Simulation summary

Formula & experiment & Theory & Atomic volume [Å³ per atom] \\
\hline
wurtzite CdSe & volume 28.05 Å³/atom (diffraction) & DFT-r2SCAN & 28.9 \\